Simulation summary

We ran r²SCAN on SnSi [P21] and found that its volume is 24.2 Å^3/atom. We ran DFT-LDA on CdHg₃S₂Te₂ [No. 123] (at p = 1.5 GPa) and found that its average DOS within approximately ±0.2 eV of the Fermi level is 0.411 states/eV per atom. We ran GGA-PBE on ordered Hf₀.₅Zr₀.₅O₂ [No. 12] ((010) plane strained biaxially by -0.5%) and found that its electron effective mass m* is 0.87 m₀. We ran r2SCAN0 on SnTiPb₂O₆ [No. 25] ((010) plane strained biaxially by +1%) and found that its calculated bandgap energy is 4.09 eV. We ran PBE+D3(BJ)+U on GaCd₂CuS₄ [No. 121] ((100) in-plane biaxial strain of -3.6%, no out-of-plane cell relaxation) and found that its calculated bandgap energy is 1.22 eV. When AlTaO4 [P-4m2] (at 16 GPa) is calculated with GW (G0W0 from PBE), the calculated smallest valence-to-conduction band gap at the same k-point is 4.820 eV. When NbMo₂N₃ [No. 174] (uniaxial [0001] strain of +1.5%) is calculated with MACE-MPA-0 (machine-learned potential), the volume is 11.1 Å^3/atom. When GaAl5N3P3 [Cm] (+0.5% biaxial strain in the (001) plane) is calculated with PBE0@PBE, the calculated smallest valence-to-conduction band gap at the same k-point is 1.747 eV. We ran GGA-PBEsol on Pb₂CaPSb [No. 156] and found that its min. optical phonon freq. at Γ (imag. as negative) is 39.35 cm^-1. We ran GGA-PBEsol on Ba₃Ge₂ [No. 96] (remark: without LO-TO splitting) and found that its ω_max(Γ) is 191 cm^-1. We ran WC on ZnMgGeSb₂ [No. 187] (at p = 1.5 GPa) and found that its average DOS within approximately ±0.2 eV of the Fermi level is 0.356 states/eV per atom. We ran GGA-PBEsol on AuBe [P213] and found that its incompressibility is 166 GPa. We ran DFT-LDA on hcp Re [P63/mmc] (+0.75% biaxial strain in the (0001) plane) and found that its average DOS within approximately ±0.2 eV of the Fermi level is 0.811 states/eV per atom, its E_strained − E_unstrained is 3.592 meV atom⁻¹ and its mean in-plane normal stress in the tension-positive convention is 5.671 GPa. When Zn₃FeC₄ [No. 71] (at p = 4 GPa) is calculated with GGA-PBE, the volume is 10.0 Å^3/atom. When SnHfSr₂O₆ [No. 87] is calculated with DFT-LDA (remark: doubtful), the hole effective mass (harmonic mean over directions) is 2.197 m₀. We ran PBE+D3(BJ) on ordered Al₀.₅In₁.₅O₃ [No. 146] and found that its calculated smallest valence-to-conduction band gap at the same k-point is 1.678 eV. When monoclinic WP₂ ((001) plane strained biaxially by -1.5%) is calculated with GGA-PBE, the volume is 14.6 Å^3/atom. Experiment gives unstrained WP2 (C2/m) a volume of 14.60 Å³/atom (diffraction). We ran HSE06@PBE on WSn₃Pb₃O₁₂ [No. 146] and found that its calculated smallest valence-to-conduction band gap at the same k-point is 3.602 eV. We ran GGA-PBE on HFeO₂ [No. 62] (remark: doubtful: it includes the strain energy of another functional's geometry) and found that its ΔHf is -1.08 eV/atom. Measurements on HFeO2 (α, goethite, Pnma) find a formation enthalpy of -133.6 kcal/mol. When SnGeSi4 [Imm2] (-2.25% biaxial strain in the (001) plane) is calculated with DFT-LDA, the volume is 21.6 Å^3/atom. We ran PET-MAD-S 1.6 (machine-learned potential) on Al₂Nb₃Hf₃C₄ [No. 164] (uniaxial [0001] strain of +0.75%) and found that its E_strained − E_unstrained is 0.447 meV atom⁻¹ and its uniaxial stress (tension positive) is 1.097 GPa. When K2NaAlF6 [Fm-3m] (+1.5% biaxial strain in the (111) plane) is calculated with MACE-MPA-0+D3(BJ) (machine-learned potential), the volume is 13.9 Å^3/atom. Measurements on unstrained K2NaAlF6 (Fm-3m) find a volume of 13.36 Å³/atom (diffraction). When TiNbSi₄ [No. 12] is calculated with WC, the average DOS within approximately ±0.4 eV of the Fermi level is 0.388 states/eV per atom. When ordered Sn₀.₅Ge₀.₅ [No. 194] is calculated with PET-OMAD-S (machine-learned potential), the volume is 23.6 Å^3/atom.